Computed values

- Ba3Y4O9 (R3), -1% biaxial strain in the (10-10) plane: DFT-HSE06 calculated band gap 4.97 eV [measured: unstrained Ba3Y4O9 (R3): band gap = 5.59 eV (powder, diffuse reflectance)]
- simple cubic phosphorus: r2SCAN+D3(BJ) density 3.640 g/cm³, mean distance to the nearest neighbour 2.418 Å, lattice constant a 2.418 Å, mean distance from the P site to its first shell of neighbours 2.418 Å [measured: P (phase not stated): density = 1.82 g/cm³ (300 K)]
- trigonal Mo<sub>3</sub>S<sub>2</sub>Te<sub>6</sub>Ti (No. 156), at 4.5 gigapascals: r2SCAN+rVV10 lattice constant a 3.413 Å, lattice constant c 26.17 Å, density 7.333 g/cm³, mean distance to the nearest neighbour 2.614 Å, shortest distance from Te to its first shell of neighbours 2.686 Å, longest distance from Te to its first shell of neighbours 2.715 Å
- TiRhCoGe (R3m), -0.8% biaxial strain in the (0001) plane: SevenNet-l3i5 (machine-learned potential) volume 13.5 Å³ per atom
- trigonal As<sub>4</sub>Ba<sub>3</sub>Cu<sub>2</sub>Mg<sub>2</sub> (No. 164), uniaxially strained by +1% along [11-20]: B1WC (remark: doubtful: the step to a band edge, which was taken from another method's bands, may not hold here) calculated band gap 1.03 eV
- tetragonal CuHfSc<sub>2</sub> (No. 123): PET-OMat-S (machine-learned potential) shear modulus (Hill average) 37.80 GPa, Young's modulus (Hill average) 97.62 GPa, elastic constant C11 125.8 GPa, elastic constant C12 54.25 GPa, elastic constant C13 59.09 GPa, elastic constant C33 106.1 GPa
- monoclinic AuSbTe (No. 12): DFT-PBEsol energy of formation -0.05 eV per atom
- PbMn2Cl6 (P-31m), +1% uniaxial strain along [0001]: DFT-r2SCAN calculated band gap 3.02 eV
- tetragonal NbRu<sub>8</sub> (No. 139): PBEsol+DMFT largest lasting moment of a d shell in the paramagnet 0.135 μB, largest instantaneous moment of a d shell 1.696 μB, mass enhancement of the quasiparticles 1.204
- tetragonal AlCo<sub>2</sub>Ta<sub>2</sub> (No. 127), under biaxial strain of +3% in the (001) plane, other dimensions fixed: DFT-r2SCAN mean distance to the nearest neighbour 2.569 Å, shortest distance from Co to its first shell of neighbours 2.521 Å, longest distance from Co to its first shell of neighbours 2.763 Å
- orthorhombic CuNiY (No. 51), biaxial ε<sub>∥</sub> = +2%, (100) plane: DFT-HSE06 volume 18.2 Å³ per atom
- tetragonal Hg<sub>2</sub>P<sub>4</sub>PbSi (No. 82): MS2 (remark: doubtful: the gap is so narrow that the bands may be inverted) mean electron mass 0.02 electron masses
- cubic tin (No. 223): DFT-r2SCAN lattice constant a 6.061 Å, density 7.083 g/cm³, mean distance to the nearest neighbour 3.120 Å [measured: Sn (white tin, I41/amd): density = 7.29 g/cm³ (288 K)]
- tetragonal GaKPbS<sub>4</sub> (No. 82): SevenNet-l3i5 (machine-learned potential) elastic constant C44 8.72 GPa, Poisson's ratio (Hill average) 0.299, longitudinal speed of sound in a polycrystal 2.902 km/s, transverse speed of sound in a polycrystal 1.555 km/s, elastic Debye temperature 162.9 K
- tetragonal Ga<sub>5</sub>Mn<sub>2</sub> (No. 127), biaxial ε<sub>∥</sub> = +3.6%, (110) plane: PBEsol+DMFT largest lasting moment of a d shell in the paramagnet 2.330 μB, largest instantaneous moment of a d shell 2.855 μB
- monoclinic AgAuS<sub>2</sub> (No. 12): r2SCAN-L (remark: doubtful: it includes the strain energy of another functional's geometry) energy of formation -0.12 eV per atom